Computed values

PBE run on InTe, 2D form finished: a-axis length = 4.362 Å, mean NN distance = 2.844 Å, vertical distance between the top and bottom atoms = 5.586 Å, average nearest-neighbor distance around Te (CN = 3) = 2.875 Å
r2SCAN run on AgCu5Sn2 (Pmm2) finished: a-axis length = 4.329 Å, unit-cell parameter b = 5.790 Å, c lattice constant = 4.760 Å
PBEsol run on MnPd2 (Pnma), Cr_Mn defect, 1 out of 8 finished: a-axis length = 5.398 Å, unit-cell parameter b = 3.922 Å, c lattice constant = 8.044 Å, mean dopant–neighbour distance over the 12 closest atoms = 2.713 Å, relative change in mean atomic volume = -0.144 %
PBEsol run on alpha-HGaO2 (Pnma) finished: a-axis length = 9.800 Å, unit-cell parameter b = 2.975 Å, c lattice constant = 4.472 Å, calculated density = 5.232 g/cm^3, mean NN distance = 1.387 Å, minimum distance between any two atoms = 1.043 Å [measured: a = 9.791, b = 2.973, c = 4.517 Å (293 K, diffraction, on the paper's own axes), density 5.2 g/cm³ (orthorhombic)]
PBE run on Ta3Al5 (Pmmm), Sn_Al defect (site 1 of 4), 5% Sn-doped finished: a-axis length = 3.876 Å, unit-cell parameter b = 4.102 Å, c lattice constant = 8.352 Å, mean dopant–neighbour distance over the 12 closest atoms = 2.941 Å, relative change in mean atomic volume = 1.263 %
PBEsol run on Si2GeSn (P3m1), Bi_Sn defect, 25% Bi-doped finished: a-axis length = 4.082 Å, c lattice constant = 6.766 Å, mean dopant–neighbour distance over the 4 closest atoms = 2.690 Å, relative change in mean atomic volume = 1.737 %
PBE run on HfTi2GeO8 (P2/m), N_O defect (next to 1 Ge and 2 Ti), 1 out of 16 finished: a-axis length = 4.652 Å, unit-cell parameter b = 3.054 Å, c lattice constant = 9.337 Å, mean dopant–neighbour distance over the 3 closest atoms = 2.019 Å, relative change in mean atomic volume = 0.771 %
PBE run on RuFe2 (Fmmm) finished: a-axis length = 2.864 Å, unit-cell parameter b = 4.282 Å, c lattice constant = 12.44 Å, calculated density = 9.261 g/cm^3, mean NN distance = 2.477 Å, minimum distance between any two atoms = 2.434 Å
PBEsol run on Sc5AlN6 (P2/m), Cd_Sc defect (site 2 of 3), 1 out of 10 finished: a-axis length = 5.444 Å, unit-cell parameter b = 3.126 Å, c lattice constant = 7.688 Å, mean dopant–neighbour distance over the 6 closest atoms = 2.362 Å, relative change in mean atomic volume = 1.421 %
PBE run on Zn4S3Se (Amm2) finished: a-axis length = 3.900 Å, unit-cell parameter b = 7.803 Å, c lattice constant = 11.03 Å, calculated density = 4.320 g/cm^3, mean NN distance = 2.371 Å, average nearest-neighbor distance around Zn (CN = 4) = 2.389 Å
r2SCAN run on Pd2Si (Pnma), Cd substituting for Pd (4-fold site), 1 in 16 finished: a-axis length = 6.401 Å, unit-cell parameter b = 3.686 Å, c lattice constant = 7.384 Å, mean dopant–neighbour distance over the 4 closest atoms = 2.611 Å, relative change in mean atomic volume = 2.206 %
rev-vdW-DF2 run on GeSb2S4 (R3m), I substituting for S (site 3 of 4), 1 in 16 finished: a-axis length = 3.884 Å, c lattice constant = 38.92 Å, mean dopant–neighbour distance over the 6 closest atoms = 3.188 Å, relative change in mean atomic volume = 4.293 %
PBE+D3(BJ) run on LaI2 (I4/mmm) finished: a-axis length = 3.903 Å, c lattice constant = 13.70 Å, calculated density = 6.248 g/cm^3, mean NN distance = 3.341 Å, average interlayer spacing = 6.852 Å [measured: a = 3.922, c = 13.97 Å (diffraction)]
PBE run on InAs finished: a-axis length = 6.188 Å [measured: a = 6.057 Å (zincblende, 298 K)]
PBEsol run on In3GaN4 (P3m1), C_N defect (site 2 of 4), 1 out of 16 finished: a-axis length = 3.446 Å, c lattice constant = 11.31 Å, mean dopant–neighbour distance over the 4 closest atoms = 2.091 Å, relative change in mean atomic volume = 0.467 %
PBEsol run on HfSnS2Se2, 2D form finished: a-axis length = 3.666 Å, unit-cell parameter b = 6.505 Å, vertical distance between the top and bottom atoms = 3.225 Å
PBEsol run on HfZrCN (R3m) finished: a-axis length = 3.241 Å, c lattice constant = 15.90 Å, calculated density = 10.19 g/cm^3, mean NN distance = 2.282 Å, minimum distance between any two atoms = 2.273 Å
PBEsol run on diamond (C), B_C defect, 1 out of 54 finished: a-axis length = 3.564 Å, mean dopant–neighbour distance over the 4 closest atoms = 1.583 Å, relative change in mean atomic volume = 0.578 %
PBE+D3(BJ) run on Hf2ZrSe6 (C2/m) finished: a-axis length = 13.73 Å, unit-cell parameter b = 3.727 Å, c lattice constant = 8.843 Å, calculated density = 7.013 g/cm^3, mean NN distance = 2.669 Å, ∠(a, c) of the conventional cell = 105.3 °
r2SCAN run on BeZn3S4 (R3m) finished: a-axis length = 3.721 Å, c lattice constant = 36.59 Å
r²SCAN+D3(BJ) run on Zn3CdCl8 (R-3m) finished: a-axis length = 7.236 Å, c lattice constant = 17.39 Å, calculated density = 3.741 g/cm^3, mean NN distance = 2.479 Å, average interlayer spacing = 5.796 Å
PBEsol run on Al2GeSiO7 (Cm) finished: a-axis length = 6.352 Å, unit-cell parameter b = 7.838 Å, c lattice constant = 4.925 Å, calculated density = 3.833 g/cm^3, mean NN distance = 1.705 Å, ∠(a, c) of the conventional cell = 109.6 °
rev-vdW-DF2 run on InAlBr4 (P-1) finished: a-axis length = 3.781 Å, unit-cell parameter b = 6.422 Å, c lattice constant = 8.195 Å, calculated density = 4.319 g/cm^3, mean NN distance = 2.633 Å, average nearest-neighbor distance around In (CN = 6) = 3.320 Å
PBE run on MnP-type CrP finished: a-axis length = 5.331 Å, unit-cell parameter b = 3.063 Å, c lattice constant = 5.942 Å, calculated density = 5.679 g/cm^3, mean NN distance = 2.304 Å, minimum distance between any two atoms = 2.304 Å [measured: a = 5.36, b = 3.11, c = 6.02 Å (on the paper's own axes), density 5.49 g/cm³ (X-ray)]
PBE run on KSbP2S7 (C2) finished: a-axis length = 9.068 Å, unit-cell parameter b = 10.40 Å, c lattice constant = 6.895 Å
PBEsol run on BaIrAgIn2 (I4mm) finished: a-axis length = 4.538 Å, c lattice constant = 11.83 Å
r2SCAN run on Zr3Ni3Sb4 (I-43d), Au_Ni defect, 1 out of 12 finished: a-axis length = 9.141 Å, mean dopant–neighbour distance over the 8 closest atoms = 2.802 Å, relative change in mean atomic volume = 1.602 %
PBE+D3(BJ) run on Sn2S3Te (P3m1), Se_Te defect, 1 out of 4 finished: a-axis length = 3.730 Å, c lattice constant = 12.05 Å, mean dopant–neighbour distance over the 3 closest atoms = 2.695 Å, relative change in mean atomic volume = -0.833 %
PBEsol run on ZrTa2Nb3N6 (Cm) finished: a-axis length = 12.17 Å, unit-cell parameter b = 2.985 Å, c lattice constant = 7.557 Å
LDA run on Ti2CN (R-3m), O_C defect, 1 out of 7 finished: a-axis length = 2.981 Å, c lattice constant = 14.62 Å, mean dopant–neighbour distance over the 6 closest atoms = 2.169 Å, relative change in mean atomic volume = -0.272 %
PBEsol run on Pb2Ge5Si5 (P3m1) finished: a-axis length = 4.074 Å, c lattice constant = 20.13 Å
PBE run on ZrSn2S6, In_Sn defect in a sheet, 1 out of 6 finished: a-axis length = 3.653 Å, unit-cell parameter b = 19.50 Å, vertical distance between the top and bottom atoms = 3.167 Å, mean dopant–neighbour distance over the 6 closest atoms = 2.670 Å, areal strain based on area per atom = -0.162 %